Q: What does DFT (PBEsol) give for B replacing P (B_P) in ScZr2P [Cmcm, #63] (1 of 6 replaced)?
A: The energy of substitution is 2.7 eV.

Q: What does optB86b-vdW give for a two-dimensional crystal of AsS2 [C2, #5] (1-layer)?
A: The E_vac − E_VBM is 5.8 eV.

Measurements on undoped RuAl2 (Fddd) find a band gap of 0.3 eV (polycrystal, 95% dense, Arrhenius fit of resistivity above 500 K).
Q: What does HSE06 hybrid DFT give for Pb replacing Al (Pb_Al) in C54 RuAl2 (1 of 32 replaced)?
A: The calculated largest Eg near the Fermi energy is 0.538 eV and the calculated HOMO-LUMO gap is 0.000 eV.

Task: estimate the r2SCAN meta-GGA result for Rb2HfClBr5 [I4mm, #107].
Answer: lattice constant a 7.581 Å and c-axis lattice parameter 10.56 Å

Q: What does SOGGA give for a neutral Rh-on-Si antisite (Rh_Si) in YRh2NiSi2 [Imma, #74] (calculated in a cell of 36 atoms)?
A: The electronic DOS in a window of about ±0.4 eV centered on the Fermi energy is 0.389 states/eV per atom.

Q: What does HSE06 hybrid DFT give for Sr2PdAg(110) [Fm-3m, #225] (slab thickness = 5.3 Å) (remark: doubtful: it includes the strain energy of another functional's geometry)?
A: The E_surf is 0.4 J m⁻².

Q: What does AM05 give for Al substituting for P (site 1 of 5) in BeP2 [C2/c] (1 in 16)?
A: The calculated HOMO-LUMO gap is 0.000 eV.

Task: estimate the r2SCAN meta-GGA result for YScAs(101) [P4/nmm, #129] (slab thickness = 10.8 Å).
Answer: work function φ 2.8 eV

Q: What does r2SCAN meta-GGA give for CoPdNi3(010) [Cm, #8] (slab thickness = 3.8 Å)?
A: The E_surf is 2.2 J m⁻².

Q: What does AM05 give for a neutral Mo-on-Ti antisite (12-fold site) in Ti3WMo2B4 [Amm2] (30-atom cell, from the pure elements) (remark: doubtful: it includes the strain energy of another functional's geometry)?
A: The E_form is 0.5 eV.

Task: estimate the r2SCAN meta-GGA result for Mg4AgAu5InHg [P2/m, #10].
Answer: density 11.40 g/cm3, ⟨dNN⟩ 2.778 Å, lattice constant a 5.776 Å, length of lattice vector b 4.701 Å, c-axis lattice parameter 8.077 Å and β (conventional cell) 90.47 degrees

Task: estimate the HSE06+D3(BJ) result for a two-dimensional crystal of HfTaS2Se2 [Cm, #8] (1-layer) (remark: doubtful).
Answer: work function φ 4.9 eV